DFT results

| compound | symmetry | case | method | volume per atom [A^3/atom] | measured |
|---|---|---|---|---|---|
| SrRh2P2 | P3_221 | - | DFT (LDA) | 17.8 | - |
| zinc metavanadate | C2 | - | DFT (PBEsol) | 13.3 | - |
| CsAgHfF6 | P312 | - | PET-MAD-S 1.6 (machine-learned potential) | 21.8 | - |
| zircon lutetium orthovanadate | - | - | hybrid DFT (HSE06) | 12.8 | volume 12.80 Å³/atom (298 K, diffraction) |
| HgSiF6 | R-3 | - | PET-MAD-S 1.6 (machine-learned potential) | 12.5 | - |
| V2Ag2C | R-3m | - | DFT (PBEsol) | 13.2 | - |
| Ag2HfCl6 | R-3 | - | DFT (PBEsol) | 24.3 | - |
| Ru5Pt3 | P-6m2 | - | DFT (r2SCAN) | 14.2 | - |
| Sc4Zr | I4/m | - | r2SCAN+D3(BJ)+SOC | 23.8 | - |
| Fr2AgInCl6 | Fm-3m | - | PET-MAD-S 1.6 (machine-learned potential) | 29.1 | - |
| Mg2Cd3Te5 | I-4m2 | +2.4% uniaxial strain along [100] | r2SCAN+D4 | 34.5 | - |
| LiPd2Sn | Fm-3m | - | BEEF-vdW | 16.3 | volume 15.36 Å³/atom (diffraction) |